DFT results

La3AuO4 (P4/mmm)
functional: HSE06
calculated minimum direct energy gap: 2.20 eV
mass density: 6.95 g cm⁻³

Ag2TiCl6 (R-3)
functional: HSE06
calculated minimum direct energy gap: 2.81 eV

LaAuSn (F-43m)
functional: PBE
calculated minimum direct energy gap: 0.13 eV

ZrOS (P3m1)
functional: HSE06
calculated minimum direct energy gap: 3.15 eV

Hg6Si3Se11 (P1)
functional: r2SCAN
calculated minimum direct energy gap: 1.76 eV

LuBa2O3Br (P4/nmm)
functional: HSE06
calculated minimum direct energy gap: 4.88 eV

Bi4OsBr2 (C2/m)
functional: HSE06
calculated minimum direct energy gap: 1.05 eV

Li3BeTeBr3 (P3m1)
functional: HSE06
calculated minimum direct energy gap: 3.97 eV

NiO2H2 (Pmn21)
functional: r²SCAN+U+rVV10
calculated minimum direct energy gap: 3.65 eV
lab value: NiO2H2 (P-3m1): band gap 3.5 eV (powder, UV-Vis diffuse reflectance edge)

orthorhombic NbKO3
functional: r²SCAN+rVV10
calculated minimum direct energy gap: 3.29 eV

Cs2Te (Fm-3m)
functional: HSE06
calculated minimum direct energy gap: 2.99 eV
lab value: Cs2Te (Pnma): band gap 3.3 eV

AgAlS2O8 (C2/m)
functional: r2SCAN
calculated minimum direct energy gap: 4.34 eV

SrCuAs (P63/mmc)
functional: HSE06
calculated minimum direct energy gap: 0.96 eV

Li6ZnO4 (P42/nmc)
functional: HSE06
calculated minimum direct energy gap: 5.50 eV

paraelectric KH2PO4
functional: r2SCAN
calculated minimum direct energy gap: 6.48 eV
lab value: band gap 7.6 eV (tetragonal paraelectric)

CsTm(SO4)2 (P-3m1)
functional: HSE06
remark: 4f levels left out
calculated minimum direct energy gap: 7.55 eV